DFT results

CaCu2S2 in P-3m1; DFT (r2SCAN); a-axis length: 3.894 Å; c-axis lattice parameter: 6.507 Å [experimental value: a = 3.94, c = 6.523 Å (single crystal, single-crystal X-ray diffraction)]
CaGeO3 perovskite in Pnma, Na substituting for Ca, 1 in 8; DFT (r2SCAN); a-axis length: 5.274 Å; lattice constant b: 7.446 Å; c-axis lattice parameter: 5.260 Å; mean dopant–neighbour distance over the 8 closest atoms: 2.517 Å; lattice volume change on a per-atom basis: -0.275 %
chalcopyrite CuInSe2 in I-42d, point defect Co(In), substituted fraction x = 1/10; DFT (r2SCAN); a-axis length: 5.768 Å; c-axis lattice parameter: 11.60 Å; mean dopant–neighbour distance over the 4 closest atoms: 2.413 Å; lattice volume change on a per-atom basis: -1.785 %
tetragonal SrHfO3 in I4/mcm, point defect Cd(Sr), substituted fraction x = 1/8; DFT (r2SCAN); a-axis length: 5.732 Å; c-axis lattice parameter: 8.236 Å; lattice volume change on a per-atom basis: -1.058 %
ordered V3W0.5Mo0.5 in P4/mmm; DFT (r2SCAN); a-axis length: 4.280 Å; c-axis lattice parameter: 6.042 Å
Pb7S2Te5 in P-1, point defect Ge(Pb) (next to 3 S and 3 Te), substituted fraction x = 1/14; DFT (r2SCAN) (remark: doubtful: the cells may differ in a second way, such as a distortion that only some of them made, so their differences needn't come from the stated change); a-axis length: 4.541 Å; lattice constant b: 10.06 Å; c-axis lattice parameter: 11.01 Å; mean dopant–neighbour distance over the 6 closest atoms: 3.078 Å; lattice volume change on a per-atom basis: 0.409 %
HfNbAu in P4/nmm, Ta substituting for Hf, 1 in 8; DFT (r2SCAN); a-axis length: 3.436 Å; c-axis lattice parameter: 9.468 Å; mean dopant–neighbour distance over the 14 closest atoms: 3.070 Å; lattice volume change on a per-atom basis: -0.742 %
ζ-Fe2N-type W2C, point defect Mo(W), substituted fraction x = 1/16; DFT (r2SCAN); a-axis length: 4.722 Å; lattice constant b: 6.075 Å; c-axis lattice parameter: 5.203 Å; mean dopant–neighbour distance over the 3 closest atoms: 2.115 Å; lattice volume change on a per-atom basis: -0.016 %